{"formula": "LiGaSi", "sg": "F-43m", "lab value": "volume 18.83 Å³/atom (diffraction)", "xc": "DFT-r2SCAN", "average volume per atom [Å^3/atom]": 16.5}
{"formula": "lithium aluminum hydride", "sg": "P3_121", "lab value": "LiAlH4 (P21/c): volume 11.47 Å³/atom (diffraction)", "xc": "DFT-r2SCAN", "average volume per atom [Å^3/atom]": 13.0}